- orthorhombic RbV4O9 (#40): r2SCAN largest spin moment on one atom 1.740 μB
- LaSeO (Cmce): evGW0@PBEsol onset of strong absorption (10 per μm) 4.108 eV, reflectance at 589 nm 17.09 %, refractive index at 589 nm 2.409, extinction coefficient at 589 nm 0.000, refractive index at 193 nm 2.197, extinction coefficient at 193 nm 1.209
- trigonal Ni2Sn3 (#164): r2SCAN volume 18.9 Å³ per atom
- tetragonal Mg2Ti2Ir2InAl (#115), +0.5% biaxial strain in the (001) plane: evGW0@r2SCAN theoretical band gap 1.26 eV
- orthorhombic Ag2FeSnS4 (#42), -1% biaxial strain in the (001) plane: PBEsol largest spin moment on one atom 3.027 μB, energy relative to the unstrained cell 0.858 meV/atom, mean in-plane stress, positive in tension -0.601 GPa
- orthorhombic Mn2NiSn3 (#65): r2SCAN net moment 1.20 μB per atom
- Mn2Fe3Ni2 (I4mm): PBEsol (remark: doubtful; without LO-TO splitting) top optical phonon 318 cm⁻¹
- orthorhombic Hf3InP (#63), +2.4% uniaxial strain along [010], other dimensions held: HSE06 density of states within about 0.2 eV of the Fermi level 0.530 states/eV per atom
- trigonal Mo2SSe2Te (#156), +1% biaxial strain in the (0001) plane: rev-vdW-DF2 volume 21.3 Å³ per atom
- tetragonal Sc3Cd2In (#123): LDA (remark: doubtful: it includes the strain energy of another functional's geometry) energy of formation -0.42 eV per atom
- rhombohedral PbBi2S4 (#166): rev-vdW-DF2 elastic constant C13 23.01 GPa, elastic constant C33 41.44 GPa, elastic constant C44 25.31 GPa, Poisson's ratio (Hill average) 0.241
- cubic CrCo2Ge (#225): r2SCAN density 8.754 g/cm³, mean distance to the nearest neighbour 2.463 Å, lattice constant a 5.688 Å, mean distance from the Cr site to its 8 nearest neighbours 2.463 Å
- monoclinic Ti2PdNiSi4 (#6), -3.6% uniaxial strain along [010]: HSE06 volume 13.6 Å³ per atom
- orthorhombic Mn5V3 (#65): r2SCAN (remark: doubtful) theoretical band gap 0.00 eV
- tetragonal Sc4TaCd5 (#123): r2SCAN density of states within about 0.2 eV of the Fermi level 0.796 states/eV per atom, shear modulus (Hill average) 31.26 GPa, Young's modulus (Hill average) 83.24 GPa, elastic constant C11 91.08 GPa, elastic constant C12 73.05 GPa, elastic constant C13 79.53 GPa
- In (Immm): r2SCAN theoretical band gap 0.00 eV [experiment: In (I4/mmm): band gap = 0 eV (a metal, no gap)]
- Ti3C2Si MAX phase, +1% biaxial strain in the (10-10) plane: r2SCAN lattice constant c 17.86 Å, density 4.444 g/cm³, mean distance to the nearest neighbour 2.207 Å, shortest distance from Ti to its first shell of neighbours 2.084 Å, longest distance from Ti to its first shell of neighbours 2.201 Å, strain normal to the (10-10) plane -0.485 % [experiment: unstrained Ti3C2Si (P63/mmc): a = 3.06, c = 17.69 Å, density = 4.51 g/cm³]
- monoclinic CsRbAg6Te4 (#12), -1.6% uniaxial strain along [001]: r2SCAN mean electron mass 0.67 electron masses
- Ni3Au2Ga2 (R-3m): PBEsol bulk modulus 163 GPa
- monoclinic MgAgAlSe3 (#8): r2SCAN mean distance from the Al site to its 4 nearest neighbours 2.414 Å
- rhombohedral Be2BO3H (#167), +3% biaxial strain in the (0001) plane: r2SCAN+rVV10 theoretical band gap 6.33 eV
- trigonal Cd6Hg2Se5Te3 (#156): Stillinger-Weber (force field) lowest optical phonon at the zone centre (negative if imaginary) 20.03 cm⁻¹
- trigonal BaLaO6I (#149), on the lattice of BaLuO6I: MN12-SX theoretical smallest direct gap 4.047 eV
- LuNi2 Laves phase (#227), on the lattice of PuNi2: LDA (VWN) density of states within about 0.2 eV of the Fermi level 0.615 states/eV per atom, largest spin moment on one atom 0.000 μB